Computed values

| compound | symmetry | system | functional | remark | largest local magnetic moment (spin contribution) [Bohr magnetons] | expt. |
|---|---|---|---|---|---|---|
| monoclinic GeCu$_2$O$_4$ | C2/c | - | PBEsol+U | - | 0.667 | GeCu2O4 (I41/amd): ordered moment 0.89 μB (for Cu, 2 K, neutron powder diffraction) |
| delafossite YCuO$_2$ | R$\bar{3}$m | rhodium atom occupying a copper lattice site ($\mathrm{Rh_{Cu}}$), Rh doping level: 14.3% | GAM | doubtful: differences from other cells or methods may come from unequal k-meshes, smearings or other settings | 1.613 | - |
| rhombohedral bismuth iron oxide | - | - | LDA | - | 3.505 | ordered moment 3.7 μB (perovskite, for Fe, neutron diffraction) |
| monoclinic cobalt indium oxide (Co$_3$In$_2$O$_8$) | C2/m | - | LDA | doubtful: the smearing may have much effect on the result | 0.369 | - |
| BaCo2P2O8 | R-3 | - | GAM | - | 2.610 | - |
| monoclinic nickel zinc oxide (Ni$_4$ZnO$_5$) | C2/m | - | r2SCAN | not the ground state | 1.690 | - |
| trigonal RbCrS$_2$O$_8$ | P$\bar{3}$ | - | WC | - | 2.374 | - |
| Mg2MnCl6 | - | sheet | PBEsol | - | 4.447 | - |
| cubic rubidium sodium nickel fluoride (Rb$_2$NaNiF$_6$) | Fm$\bar{3}$m | (110)-oriented surface, 11.8 Å thick film | HSEsol | - | 0.864 | - |
| rhombohedral potassium terbium sulfide (KTbS$_2$) | R$\bar{3}$m | - | mTASK | - | 5.792 | - |
| Ruddlesden-Popper K$_3$Ni$_2$F$_7$ | - | - | AM05 | not the ground state | 1.686 | - |
| monoclinic barium orthothiosilicate | P2$_1$/m | neutral barium vacancy ($\mathrm{V_{Ba}}$) (8-fold site), 28-site supercell | r2SCAN | - | 0.192 | - |
| hexagonal zinc thioindate | P$\bar{3}$m1 | lead atom occupying an indium lattice site ($\mathrm{Pb_{In}}$) (6-fold site), sublattice concentration 1/12 | r²SCAN+D3(BJ) | - | 0.175 | - |
| orthorhombic strontium iron oxide (Sr$_2$FeO$_3$) | Immm | neutral krypton interstitial defect ($\mathrm{Kr_{i}}$), 30-site supercell | B3LYP | - | 3.454 | - |
| trimanganese dinitride | - | (101)-oriented film, approx. thickness 11 Å, Cd instead of the outermost Mn | HSE03 | - | 3.250 | - |
| trigonal indium manganese vanadium fluoride (InMnVF$_6$) | P312 | (11$\bar{2}$0)-oriented surface, 5.5 Å thick film | PBEsol | - | 4.178 | - |